DFT results

| Compound | Space group | Case | Theory | Remark | Volume [Å³/atom] | measured |
|---|---|---|---|---|---|---|
| Ti5Cu3Ga2 | P3m1 | - | r2SCAN | - | 15.3 | - |
| C8H8Cl4 | P21/c | - | rVV10 | - | 11.8 | - |
| NaLi2CrO4 | I-42m | - | r2SCAN | - | 11.2 | - |
| Pb7SnSe8 | Fm-3m | under biaxial strain of -0.5% in the (001) plane | GFN1-xTB (tight binding) | - | 25.2 | - |
| C10Br8 | P21/c | - | r2SCAN+D3(BJ) | doubtful: it relaxed to a cell whose proportions differ from the given one's by over 8% | 21.1 | C10Br8 (Pbcn): volume 20.44 Å³/atom (100 K, diffraction) |
| La5Cd2Sn | I4/mcm | under biaxial strain of -3.6% in the (001) plane | r2SCAN | - | 32.1 | - |
| In2Ti2O7 | C2/m | - | r2SCAN | - | 13.8 | - |
| BaNiBr6 | R-3m | - | PET-OMAD-S (machine-learned potential) | - | 27.4 | - |
| In2AsP | Pmn21 | - | PBEsol | - | 26.8 | - |
| Mg2ZnSe2Te | I-4m2 | - | r2SCAN | - | 27.3 | - |
| ZrV2Se4Te2 | P3m1 | ↑↓↑↓ spin stacking of (10-10) planes | rev-vdW-DF2 | - | 22.9 | - |
| BeMg3S4 | P-43m | - | HSEsol | - | 20.0 | - |